low-cristobalite GaPO4 by r2SCAN0 → computed minimum direct band gap 7.94 eV, crystal density 3.23 g/cm^3, energy relative to competing phases 8 meV per atom [experiment: density = 3.26 g/cm³ (orthorhombic (pseudotetragonal), metastable modification, X-ray density); GaPO4 (P3121): band gap = 7.1 eV]
Ag2Te2S5 (P1), treated as non-magnetic by PBE → computed minimum direct band gap 1.21 eV
LiMnCl4 (Fdd2) by r2SCAN+U → computed minimum direct band gap 1.43 eV
AgCoP2Se6 (P-31c) by r2SCAN+rVV10 → computed minimum direct band gap 0.63 eV
Ba2CrOsO6 (P-6m2) by r2SCAN+U → computed minimum direct band gap 1.42 eV
Ba2BiAcO6 (Fm-3m) by HSE06 → computed minimum direct band gap 4.06 eV
Ti3Pt4Sb4 (P-43m) by HSE06 → computed minimum direct band gap 1.34 eV
HgF2 (Pnma) by HSE06 → computed minimum direct band gap 2.71 eV
NbOBr2Cl (C2) by vdW-DF3-opt2 → computed minimum direct band gap 1.34 eV
RbBaBr3 (Pnma) by HSE06 → computed minimum direct band gap 5.64 eV
HgBO2 (C2/c) by HSE06 → computed minimum direct band gap 3.52 eV
RaHfF6 (P3m1) by PBE0 → computed minimum direct band gap 9.91 eV, crystal density 5.69 g/cm^3, energy relative to competing phases 30 meV per atom
Na2ScInBr6 (C2/m) by HSE06 → computed minimum direct band gap 2.23 eV
Cu2ZnSiSe4 (I-42m) by HSE06+D3 → computed minimum direct band gap 1.76 eV, crystal density 5.43 g/cm^3, energy relative to competing phases 7 meV per atom [experiment: Cu2ZnSiSe4 (orthorhombic, Pmn21): density = 5.25 g/cm³ (calculated from lattice parameters); Cu2ZnSiSe4 (wurtz-stannite, Pmn21): smallest direct gap = 2.35 eV (300 K)]
Cs3TaTe4 (I-43m) by PBE → computed minimum direct band gap 1.57 eV
HeCoF3 (P-6) by r2SCAN+U → computed minimum direct band gap 2.38 eV
Sr2GeO4 (Fddd) by PBE → computed minimum direct band gap 3.56 eV
NaMgF3 (Pm-3m) by r²SCAN → computed minimum direct band gap 7.52 eV
NiSi3P4 (P-43m) by HSE06 → computed minimum direct band gap 1.25 eV
BaThF6 (P-6) by PBE0 → computed minimum direct band gap 9.84 eV, crystal density 5.44 g/cm^3 [experiment: BaThF6 (phase not stated): density = 6.7 g/cm³]
LTO La2NiO4 by r2SCAN+U → computed minimum direct band gap 3.04 eV
vacancy-ordered double perovskite Cs2TeBr6 (Fm-3m) by HSEsol → computed minimum direct band gap 2.86 eV, computed band gap with SOC 2.49 eV, crystal density 4.48 g/cm^3, energy relative to competing phases -102 meV per atom [experiment: optical gap = 2.2 eV (optical)]
RbSbO3 (Cmmm) by HSE06 → computed minimum direct band gap 2.36 eV
MnCl2·H2O (Pnma) by r2SCAN+rVV10 → computed minimum direct band gap 3.08 eV